Task: estimate the TPSS result for TiTaGe2Si2 [F222].
Answer: electronic density of states near the Fermi level (within about 0.2 eV) 0.273 states/eV per atom

Task: estimate the MACE-MPA-0 (machine-learned potential) result for trigonal In2GaSb3 [P3m1, No. 156] (biaxially strained by +3% in the (0001) plane, cell otherwise fixed).
Answer: energy difference ΔE with respect to the unstrained lattice 18.27 meV per atom and mean in-plane stress (negative in compression) 2.679 GPa

Task: estimate the DFT (LDA) result for rhombohedral BiPFe2O6 [R3m, No. 160] (FM).
Answer: electronic density of states near the Fermi level (within about 0.2 eV) 0.373 states/eV per atom, spin polarization around the Fermi energy -98.44 % and largest local spin magnetic moment μ_spin 3.341 Bohr magnetons

Task: estimate the MS2 result for trigonal Na3LiS4 [P-3m1, No. 164] (-1.2% (0001) biaxial strain).
Answer: computed band gap 1.9 eV

Q: What does DFT-r2SCAN give for Co2AgP2O8 [P21/c]?
A: The largest local spin magnetic moment μ_spin is 2.780 Bohr magnetons.

Task: estimate the DFT (LDA) result for monoclinic Ca2Mg4SbBi3 [Cm, No. 8].
Answer: heat of formation -0.7 eV/atom

Task: estimate the DFT-PBE result for trigonal Cd3SSe2 [P-3m1, No. 164].
Answer: atomic volume 23 Å³/atom

Task: estimate the DFT-r2SCAN result for C14 NbMn2 (spin-paired calculation).
Answer: computed band gap 0.0 eV

Task: estimate the DFT-r2SCAN result for monoclinic AgCrZrS4 [P2/m, No. 10] (keeping the AgCrZrSe4 lattice).
Answer: net magnetic moment μ 0.4 μB/atom

Q: What does PET-OMat-S (machine-learned potential) give for tetragonal Mg5S4Te [I-4m2, No. 119]?
A: The heat of formation is -1.3 eV/atom.

Q: What does SevenNet-l3i5 (machine-learned potential) give for monoclinic Ni4GeSi3 [Pm, No. 6]?
A: The atomic volume is 13 Å³/atom.

Q: What does DFT-PBE give for goethite (HFeO2) [Pnma] (spins ferromagnetic)?
A: The net magnetic moment μ is 1.0 μB/atom.

Q: What does rev-vdW-DF2 give for tetragonal TaGe2 [I4/mmm, No. 139] (+2% strain applied along the [100] axis)?
A: The electronic density of states near the Fermi level (within about 0.2 eV) is 0.289 states/eV per atom, the mean Fermi velocity ⟨v_F⟩ is 7.735 10⁵ m/s, the energy difference ΔE with respect to the unstrained lattice is 3.738 meV per atom and the uniaxial normal stress (compression negative) is 3.387 GPa.

Q: What does DFT-PBEsol give for orthorhombic Ga3Ni3P4Cl4 [Imm2, No. 44]?
A: The electronic density of states near the Fermi level (within about 0.4 eV) is 0.319 states/eV per atom.

Q: What does PET-MAD-S 1.6 (machine-learned potential) give for hcp Ti (+2.4% (0001) biaxial strain)?
A: The energy difference ΔE with respect to the unstrained lattice is 12.76 meV per atom and the mean in-plane stress (negative in compression) is 4.793 GPa.

Task: estimate the MACE-MPA-0 (machine-learned potential) result for monoclinic TaNbSi4 [P2, No. 3] ([001]–[100] shear strain: +1.12%).
Answer: energy difference ΔE with respect to the unstrained lattice 0.796 meV per atom and shear stress τ 1.562 GPa

As measured, unstrained CeRhIn5 (P4/mmm) has an ordered moment of 0.75 μB (for Ce).
Q: What does DFT-PBEsol give for tetragonal CeRhIn5 [P4/mmm, No. 123] (-3.6% (001) biaxial strain)?
A: The electronic density of states near the Fermi level (within about 0.2 eV) is 0.986 states/eV per atom, the spin polarization around the Fermi energy is 44.63 % and the largest local spin magnetic moment μ_spin is 0.608 Bohr magnetons.

Task: estimate the DFT-PBE result for rhombohedral Hf3Ti2N5 [R-3m, No. 166] (+2% uniaxial deformation along [0001], cell otherwise fixed).
Answer: mean nearest-neighbour distance 2.221 Å, shortest Ti–neighbor distance in the first coordination shell 2.165 Å and maximum distance from Ti to its first-shell neighbors 2.221 Å

Task: estimate the DFT-PBE result for trigonal SnSiC2 [P3m1, No. 156] (P3m1 ordered phase, 12% dissimilar pairs).
Answer: total energy minus that of the P3m1 configuration in which 25% of pairs are unlike 5.679 meV per atom

Q: What does DFT-r2SCAN give for rhombohedral LiAlO2 [R-3m, No. 166]?
A: The CBM effective mass is 0.49 m₀.

Experiment gives MoO3 (orthorhombic alpha-MoO3, Pnma) a smallest direct gap of 3.2 eV (nanostructure, diffuse reflectance spectroscopy).
Task: estimate the r²SCANh result for α-MoO3 [Pnma, No. 62].
Answer: computed minimum direct energy gap 3.798 eV

Q: What does DFT-PBE give for orthorhombic GeSi2O6 [C222, No. 21] (-1.5% (001) biaxial strain)?
A: The CBM effective mass is 0.54 m₀.

As measured, unstrained LiNbO3 (R3c) has a static permittivity of 28 (single crystal, along polar axis).
Q: What does DFT-PBEsol give for trigonal LiNbO3 (-0.8% strain applied along the [0001] axis)?
A: The static relative permittivity is 39.

Q: What does DFT-PBEsol give for rhombohedral Cu3TeS3Cl [R3m, No. 160] ([1-100]–[11-20] shear strain: +1.5%) (remark: doubtful)?
A: The directionally averaged hole effective mass (harmonic mean) is 0.840 m₀.

Q: What does DFT-r2SCAN give for CdZnSn2O6 [R3] (-0.5% uniaxial strain along [11-20])?
A: The energy difference ΔE with respect to the unstrained lattice is 0.190 meV per atom and the uniaxial normal stress (compression negative) is -0.912 GPa.

Q: What does HSE06@PBE give for monoclinic In2Al2BAs5 [Cm, No. 8] (-1% (001) biaxial strain)?
A: The computed band gap is 1.1 eV.

Q: What does DFT-PBEsol give for hexagonal Y2InGaO6 [P-6m2, No. 187]?
A: The cell length a is 3.590 Å, the unit cell dimension c is 11.81 Å, the ρ is 5.776 g cm⁻³, the mean nearest-neighbour distance is 2.059 Å, the shortest In–neighbor distance in the first coordination shell is 2.073 Å and the maximum distance from In to its first-shell neighbors is 2.125 Å.

Q: What does PET-MAD-S 1.6 (machine-learned potential) give for hexagonal PtAu [P-6m2, No. 187]?
A: The atomic volume is 16 Å³/atom.

Task: estimate the DFT-PBE result for hexagonal CuZnO2 [P-6m2, No. 187] (remark: doubtful).
Answer: net magnetic moment μ 0.0 μB/atom

Task: estimate the DFT-HSE06 result for rhombohedral NaYbS2 [R-3m, No. 166] (-2% strain applied along the [0001] axis) (remark: 4f levels left out).
Answer: computed minimum direct energy gap 4.297 eV

Q: What does WC give for hexagonal TaWCu6 [P-6m2, No. 187] (remark: doubtful: it includes the strain energy of another functional's geometry)?
A: The heat of formation is 0.3 eV/atom.

Q: What does PET-OMat-S (machine-learned potential) give for SnSi3 [P3m1] (at 6 GPa)?
A: The atomic volume is 22 Å³/atom.